{"formula": "orthorhombic ScCuSTe", "sg": "No. 25", "xc": "DFT-LDA", "remark": "doubtful: it includes the strain energy of another functional's geometry", "formation enthalpy [eV atom⁻¹]": -1.02}
{"formula": "tetragonal ordered Zr0.25Ti0.75Se2", "sg": "No. 115", "xc": "DFT-LDA", "formation enthalpy [eV atom⁻¹]": -1.02}
{"formula": "tetragonal Cr2Nb2C3", "sg": "No. 139", "xc": "DFT-LDA", "remark": "doubtful: it includes the strain energy of another functional's geometry", "formation enthalpy [eV atom⁻¹]": -0.11}
{"formula": "rhombohedral Co3Ir2Si10", "sg": "No. 166", "xc": "DFT (PBE)", "remark": "doubtful: it includes the strain energy of another functional's geometry", "formation enthalpy [eV atom⁻¹]": -0.46}
{"formula": "tetragonal Li3La", "sg": "No. 123", "xc": "PBE+D3(BJ)", "remark": "doubtful: it includes the strain energy of another functional's geometry", "formation enthalpy [eV atom⁻¹]": 0.30}
{"formula": "Ca3ZrOsO7", "sg": "I4mm", "xc": "optB88-vdW", "remark": "doubtful: it includes the strain energy of another functional's geometry", "formation enthalpy [eV atom⁻¹]": -2.86}
{"formula": "rhombohedral Au2In3Sn", "sg": "No. 166", "case": "R-3m site ordering, fraction of unlike pairs = 25%", "xc": "DFT (r2SCAN)", "formation enthalpy [eV atom⁻¹]": -0.25}
{"formula": "orthorhombic PbCd2S3", "sg": "No. 65", "xc": "DFT (PBEsol)", "formation enthalpy [eV atom⁻¹]": -0.28}
{"formula": "monoclinic HfSiO4", "sg": "No. 14", "xc": "SevenNet-l3i5 (machine-learned potential)", "formation enthalpy [eV atom⁻¹]": -2.95, "measured": "HfSiO4 (I41/amd): formation enthalpy = -2050 kJ/mol, or -3.542 eV/atom (powder, 298 K, drop solution calorimetry)"}
{"formula": "SiGe", "sg": "Pm", "xc": "BLYP", "remark": "doubtful: it includes the strain energy of another functional's geometry", "formation enthalpy [eV atom⁻¹]": 0.07}
{"formula": "trigonal VSn3S7Se", "sg": "No. 156", "xc": "PBE+D3(BJ)", "formation enthalpy [eV atom⁻¹]": -0.56}
{"formula": "rhombohedral BiAlSe2Te", "sg": "No. 160", "xc": "PET-MAD-S 1.6+D3(BJ) (machine-learned potential)", "formation enthalpy [eV atom⁻¹]": -0.51}
{"formula": "trigonal Ga2NBr", "sg": "No. 156", "xc": "DFT (PBE)", "remark": "doubtful: it includes the strain energy of another functional's geometry", "formation enthalpy [eV atom⁻¹]": -0.19}
{"formula": "cubic CoAgAl", "sg": "No. 216", "xc": "SevenNet-l3i5 (machine-learned potential)", "remark": "not the ground state", "formation enthalpy [eV atom⁻¹]": 0.44}
{"formula": "FeB-type MnB", "sg": "No. 62", "xc": "MS2", "remark": "doubtful: it includes the strain energy of another functional's geometry", "formation enthalpy [eV atom⁻¹]": -0.45, "measured": "formation enthalpy = -75.3 kJ/mol (orthorhombic, 298.15 K)"}
{"formula": "monoclinic SnWS4", "sg": "No. 10", "xc": "r2SCAN+rVV10", "remark": "doubtful: it includes the strain energy of another functional's geometry", "formation enthalpy [eV atom⁻¹]": -0.54}
{"formula": "In3GaN4", "sg": "P-43m", "xc": "rSCAN", "remark": "doubtful: it includes the strain energy of another functional's geometry", "formation enthalpy [eV atom⁻¹]": -0.18}
{"formula": "monoclinic Sr3Co2Au6Sn3", "sg": "No. 12", "xc": "DFT (PBE)", "formation enthalpy [eV atom⁻¹]": -0.35}
{"formula": "orthorhombic La2PtAlPb2", "sg": "No. 44", "xc": "DFT (PBE)", "formation enthalpy [eV atom⁻¹]": -0.55}
{"formula": "orthorhombic TiPtNi2Si8", "sg": "No. 65", "xc": "DFT (PBEsol)", "formation enthalpy [eV atom⁻¹]": -0.36}
{"formula": "rhombohedral ordered Sn0.5Si0.5C", "sg": "No. 160", "xc": "PET-OMat-S (machine-learned potential)", "formation enthalpy [eV atom⁻¹]": 0.40}
{"formula": "monoclinic PdNi3Ge2Si2", "sg": "No. 6", "xc": "SevenNet-l3i5 (machine-learned potential)", "formation enthalpy [eV atom⁻¹]": -0.43}
{"formula": "tetragonal Cu2HgSiS4", "sg": "No. 82", "xc": "PET-MAD-S 1.6 (machine-learned potential)", "formation enthalpy [eV atom⁻¹]": -0.49}
{"formula": "rutile-type ZrO2", "xc": "DFT (PBE)", "formation enthalpy [eV atom⁻¹]": -3.38, "measured": "ZrO2 (monoclinic, P21/c): formation enthalpy = -263.1 kcal/mol (298 K)"}